Compound & Symmetry & Case & Theory & Volume [A^3/atom] & observed \\
\hline
TiZr$_3$C$_3$ & R3m, #160 & - & DFT (PBEsol) & 14 & - \\
LaFCl$_2$ & R3m, #160 & +1.5% [1$\bar{1}$00] uniaxial strain & rev-vdW-DF2 & 24 & - \\
LiScRhSb & F$\bar{4}$3m, #216 & - & AM05 & 16 & - \\
In3S4 & C2/m & - & DFT (r2SCAN) & 23 & In3S4 (Fd-3m): volume 22.02 Å³/atom (diffraction) \\
CoPt5Zn4 & P4/mmm & +0.5% biaxial strain in the (001) plane & DFT (r2SCAN) & 14 & - \\
InGa$_2$AlAs$_4$ & P$\bar{4}$2m, #111 & - & hybrid DFT (HSE06) & 24 & - \\
cubic perovskite BaSnO$_3$ & - & - & MS2 & 14 & volume 13.87 Å³/atom (diffraction) \\
scheelite-type CaMoO$_4$ & I4$_1$/a, #88 & (001) in-plane biaxial strain of -2% & DFT (PBEsol) & 12 & unstrained CaMoO4 (I41/a): volume 12.99 Å³/atom (298 K, diffraction) \\
YCuF6 & R-3 & - & DFT (PBEsol) & 14 & - \\
La$_2$MoO$_6$ & I$\bar{4}$2m, #121 & pressurized to 3 GPa & DFT (r2SCAN) & 16 & La2MoO6 (I-42m) at ambient pressure: volume 14.85 Å³/atom (diffraction) \\
TaW$_3$S$_2$Se$_6$ & P$\bar{6}$m2, #187 & - & rev-vdW-DF2 & 20 & - \\
Ba$_2$MgSeO$_6$ & Fm$\bar{3}$m, #225 & - & DFT (LDA) & 12 & - \\
CsInSe$_3$ & Cc, #9 & - & PET-OMAD-S (machine-learned potential) & 35 & - \\
Rb$_4$SiO$_4$ & P$\bar{1}$, #2 & -2% [100] uniaxial strain & DFT (r2SCAN) & 20 & - \\
B2 TaRu & - & pressurized to 1.5 GPa & AM05+SOC & 15 & TaRu (Pm-3m) at ambient pressure: volume 16.19 Å³/atom (diffraction) \\
Au2SnBi & P-3m1 & - & PET-OMat-S (machine-learned potential) & 25 & - \\